1. Ra2MoO4 in Pnma: DFT-r2SCAN calculated minimum direct energy gap 0.52 eV
2. MgBeS2 in Pmn21: r²SCAN+rVV10 calculated minimum direct energy gap 2.95 eV
3. HfWO5 in P-1: HSE06+D3 calculated minimum direct energy gap 4.66 eV, mass density 8.81 g/cm^3
4. Ni2GaAlS5 in C2/m: r²SCAN+rVV10 calculated minimum direct energy gap 1.04 eV
5. Li4CaSeI4 in I4/mmm: DFT-HSE06 calculated minimum direct energy gap 3.94 eV, calculated SOC-corrected band gap 3.73 eV
6. AgSbTeO6 in Imma: r²SCANh calculated minimum direct energy gap 1.65 eV, calculated SOC-corrected band gap 1.52 eV, mass density 5.76 g/cm^3, energy above the convex hull of competing phases 8 meV per atom
7. GdBi3O6 in Ia-3: r²SCAN+rVV10 calculated minimum direct energy gap 2.88 eV
8. KGaTe2 in Fdd2: r²SCANh calculated minimum direct energy gap 2.45 eV, calculated SOC-corrected band gap 2.29 eV, mass density 4.14 g/cm^3, energy above the convex hull of competing phases 35 meV per atom
9. GeSiS in P2221: r²SCAN+rVV10 calculated minimum direct energy gap 0.84 eV
10. ZrTiO4 in C2/c: DFT-HSE06 calculated minimum direct energy gap 4.86 eV, calculated SOC-corrected band gap 4.73 eV [measured: ZrTiO4 (alloy, Pbcn): band gap 3.65 eV (diffuse reflectance at room temperature)]
11. Ge2WN4 in P63/mmc: DFT-r2SCAN calculated minimum direct energy gap 1.96 eV
12. Sr3IrO5 in Pcca: DFT-r2SCAN calculated minimum direct energy gap 0.19 eV